First-principles data

Within hybrid DFT (HSE06), Ti4Ni3 (P6/mmm) is found to have a calculated band gap of 0.0 eV.
AgI5Na4 (Immm) was studied in DFT (LDA), where its calculated band gap equals 2.0 eV.
Within DFT (LDA), Cu3PS4 (Pmn21) (-1.5% biaxial strain in the (010) plane, other dimensions held) is found to have a calculated band gap of 1.2 eV.
NiAs-type BiRh was studied in hybrid DFT (HSE06), where its calculated band gap equals 0.0 eV. Experimentally, it has a band gap of 0 eV (B8_1, a metal, no gap).
Within sX-LDA, ordered In0.25Ga0.75P0.5Sb0.5 (Amm2) (lattice parameters set to InGa3P2As2 values) is found to have a calculated band gap of 0.3 eV.
CsLiMnTe2 (I-4m2) (-0.8% biaxial strain in the (001) plane) was studied in PBEsol+DMFT (remark: not the ground state), where its calculated band gap equals 2.7 eV.
Within PBEsol+SOC, Ag3Pt (Pm-3m) is found to have a calculated band gap of 0.0 eV.
zinc-blende GaN (F-43m) (-2.4% biaxial strain in the (001) plane, other dimensions held) was studied in r2SCANh, where its calculated band gap equals 3.1 eV. In the lab, unstrained GaN (cubic, F-43m) shows a band gap of 3.3 eV.
Within r2SCAN+SOC, Be3ZnSe4 (Amm2) is found to have a calculated band gap of 2.8 eV.
AsRuTe (P21/c) (shear strain of +1.8% between the [100] and [010] directions) was studied in RS-DDH, where its calculated band gap equals 1.3 eV.
ordered Zn0.75Cd0.25O (P-43m) was studied in AM05, where its calculated band gap equals 0.4 eV. Measurements on Zn0.75Cd0.25O (alloy, P63mc) find a band gap of 2.46 eV (film, near-band-edge luminescence).
rock-salt RbH (Fm-3m) was studied in GW (G0W0@r2SCAN), where its calculated band gap equals 5.4 eV. In the lab, RbH (Fm-3m) shows a band gap of 4.91 eV (powder, optical transmission).
Within DD-r2SCANH, ordered Mg0.5Cd0.5S0.25Te0.75 (Cm) ((001)-plane biaxial strain: -2.4%) is found to have a calculated band gap of 2.5 eV.
Within hybrid DFT (HSE06), S2TeZn3 (I212121) ((001)-plane biaxial strain: +2%) is found to have a calculated band gap of 1.8 eV.
Within B1WC, Ga2In2N5Y (Imm2) (lattice parameters set to ScIn2Ga2N5 values) is found to have a calculated band gap of 1.6 eV.
HgCd2Sn2Te5 (Imm2) (on the lattice of HgPb2Sn2Te5) was studied in HISS, where its calculated band gap equals 0.0 eV.
HfMn2O6 (P-31m) was studied in hybrid DFT (HSE06) (remark: not the ground state), where its calculated band gap equals 3.5 eV.
Within DD-RSH-CAM, rock-salt OZn (Fm-3m) (uniaxial strain ∥ [001]: -0.75%) is found to have a calculated band gap of 3.7 eV. Experimentally, unstrained OZn (phase not stated) has a band gap of 3.37 eV (bulk literature value).
Within hybrid DFT (HSE06), YSn3Sb4 (Pm-3m) is found to have a calculated band gap of 0.0 eV.
Within DD-RSH-CAM, BiO2 (C2/c) is found to have a calculated band gap of 2.9 eV. Measurements on it find a band gap of 2.0 eV (powder).
Within SCAN0, 3R-CuLaO2 (uniaxial strain ∥ [11-20]: +1%) is found to have a calculated band gap of 4.8 eV.
AlBi2Ga2P (I-4m2) was studied in DFT-PBEsol, where its calculated band gap equals 0.0 eV.
AgHfPdSi2 (I-4m2) was studied in hybrid DFT (HSE06), where its calculated band gap equals 0.0 eV.
Within hybrid DFT (HSE06), CCo2CuSc (P4/mmm) is found to have a calculated band gap of 0.0 eV.
Within MGGAC, B2Ba3O12Ti3 (P-62m) (under biaxial strain of +1.6% in the (0001) plane, other dimensions fixed) is found to have a calculated band gap of 2.9 eV.
Within hybrid DFT (HSE06), CSi2Sn5 (P3m1) (under 8 GPa pressure) is found to have a calculated band gap of 0.0 eV.
BrF4I3Rb4 (Amm2) (uniaxial strain ∥ [001]: +1.5%) was studied in DFT-PBEsol, where its calculated band gap equals 1.5 eV.
Within DFT (r2SCAN), Ba4Cu (Pm-3m) is found to have a calculated band gap of 0.0 eV.
Within DFT (r2SCAN), Al2Ga2LuTi2 (Imm2) is found to have a calculated band gap of 0.0 eV.
Sr2HfO3F2 (P4/nmm) was studied in hybrid DFT (HSE06), where its calculated band gap equals 5.2 eV.
Within DFT (r2SCAN), AuSn2 (Pnnm) (under biaxial strain of +4.5% in the (010) plane, other dimensions fixed) is found to have a calculated band gap of 0.0 eV. Experiment gives unstrained AuSn2 (Pbca) a band gap of 0 eV (a metal, no gap).
Within hybrid DFT (HSE06), CsLuSeTe (R3m) is found to have a calculated band gap of 2.1 eV.